{"compound": "K2In2AsP", "space_group": "P-1, #2", "method": "r2SCAN+D3(BJ)", "orientationally averaged effective hole mass (harmonic average) [m₀]": 0.867, "excess enthalpy over a mechanical mixture of C2/m KInP and C2/m KInAs [meV per atom]": 1.016}
{"compound": "Mg5S3Te2", "space_group": "Immm, #71", "method": "r2SCAN", "orientationally averaged effective hole mass (harmonic average) [m₀]": 0.404}
{"compound": "LiMg2InSe4", "space_group": "Ama2", "method": "PBEsol", "orientationally averaged effective hole mass (harmonic average) [m₀]": 0.491, "optical transition energy (median) [eV]": 5.421}
{"compound": "Sr6Te3S2Se", "space_group": "C2, #5", "method": "PBEsol", "orientationally averaged effective hole mass (harmonic average) [m₀]": 0.416, "excess enthalpy over a mechanical mixture of C2/m Sr6S5Se and C2/m Sr6Te5Se [meV per atom]": 35.09}
{"compound": "SrPb2Te3", "space_group": "C2/m", "method": "r2SCAN", "orientationally averaged effective hole mass (harmonic average) [m₀]": 0.203}
{"compound": "InAl3As2Sb2", "space_group": "R3m, #160", "method": "LDA", "orientationally averaged effective hole mass (harmonic average) [m₀]": 0.122}
{"compound": "AlPSiS", "space_group": "P3m1", "system": "sheet, 2 layers", "method": "PBEsol+D3(BJ)", "orientationally averaged effective hole mass (harmonic average) [m₀]": 2.944}
{"compound": "cesium hydrogen difluoride (CsHF2)", "space_group": "C2/m, #12", "method": "PBEsol", "remark": "doubtful", "orientationally averaged effective hole mass (harmonic average) [m₀]": 3.474}
{"compound": "BeZn3S4", "space_group": "P-43m", "method": "PBEsol", "orientationally averaged effective hole mass (harmonic average) [m₀]": 0.453, "G_VRH [GPa]": 40.47, "Young's modulus E in the Hill approximation [GPa]": 104.5, "elastic stiffness constant C11 [GPa]": 118.0, "elastic stiffness constant C12 [GPa]": 65.82, "elastic stiffness constant C44 [GPa]": 54.34}
{"compound": "MgCd3Sn2O8", "space_group": "Pm, #6", "method": "WC", "remark": "doubtful", "orientationally averaged effective hole mass (harmonic average) [m₀]": 2.589}
{"compound": "Re2S3Se", "space_group": "P-1, #2", "system": "atomically thin sheet, 2 layers", "method": "TASK", "orientationally averaged effective hole mass (harmonic average) [m₀]": 1.571}
{"compound": "SnGe2Si3N8", "space_group": "Cc, #9", "method": "PBEsol", "remark": "doubtful", "orientationally averaged effective hole mass (harmonic average) [m₀]": 1.377}
{"compound": "AgZnAsO4", "space_group": "I-4", "method": "r2SCAN+rVV10", "remark": "doubtful", "orientationally averaged effective hole mass (harmonic average) [m₀]": 2.160}
{"compound": "niobium(V) oxide (Nb2O5)", "space_group": "C2/m, #12", "method": "r2SCAN", "remark": "doubtful: a label or description may not fit the structure that was computed", "orientationally averaged effective hole mass (harmonic average) [m₀]": 1.208, "G_VRH [GPa]": 24.83, "Young's modulus E in the Hill approximation [GPa]": 65.86, "measured": "Nb2O5 (P2/m): shear modulus = 58.5 GPa (polycrystal, 295 K, sonic resonance); Nb2O5 (phase not stated): Young's modulus = 150 GPa (ceramic, 293 K, hot pressed, approximate value)"}
{"compound": "Ca2MgSbBi", "space_group": "Cmc21, #36", "method": "optB88-vdW", "orientationally averaged effective hole mass (harmonic average) [m₀]": 0.185}
{"compound": "RaPo", "space_group": "Fm-3m", "method": "TASK", "orientationally averaged effective hole mass (harmonic average) [m₀]": 0.456}
{"compound": "In2Ga4Te3S3", "space_group": "Cm, #8", "system": "atomically thin sheet, 2 layers", "method": "r2SCAN+D3(BJ)", "orientationally averaged effective hole mass (harmonic average) [m₀]": 0.284}
{"compound": "Ca2MgAsBi", "space_group": "Cmc21", "method": "AK13", "orientationally averaged effective hole mass (harmonic average) [m₀]": 0.536}
{"compound": "Zn2Ga2N2SO", "space_group": "Pm, #6", "method": "PBEsol", "remark": "doubtful: the gap is so narrow that the bands may be inverted", "orientationally averaged effective hole mass (harmonic average) [m₀]": 0.306}
{"compound": "Mg4Pb4TeS3Se4", "space_group": "P1, #1", "method": "HSE06", "orientationally averaged effective hole mass (harmonic average) [m₀]": 0.340, "excess enthalpy over a mechanical mixture of C2/m MgPbSSe and C2/m MgPbTeSe [meV per atom]": 8.909}
{"compound": "NaCoNi2O6", "space_group": "C2/m, #12", "method": "LDA+U", "remark": "doubtful", "orientationally averaged effective hole mass (harmonic average) [m₀]": 2.371}
{"compound": "BaMnP2S8", "space_group": "P-3, #147", "method": "HSEsol", "orientationally averaged effective hole mass (harmonic average) [m₀]": 0.997, "maximum local spin moment [μ_B]": 3.535}
{"compound": "Ga2BN2As", "space_group": "Imm2, #44", "method": "vdW-DF-cx", "remark": "doubtful", "orientationally averaged effective hole mass (harmonic average) [m₀]": 0.243}
{"compound": "Zn8Se4TeS3", "space_group": "R3m, #160", "method": "PBEsol", "orientationally averaged effective hole mass (harmonic average) [m₀]": 0.258, "excess enthalpy over a mechanical mixture of R3m Zn2SeTe and R3m Zn2SeS [meV per atom]": 13.11}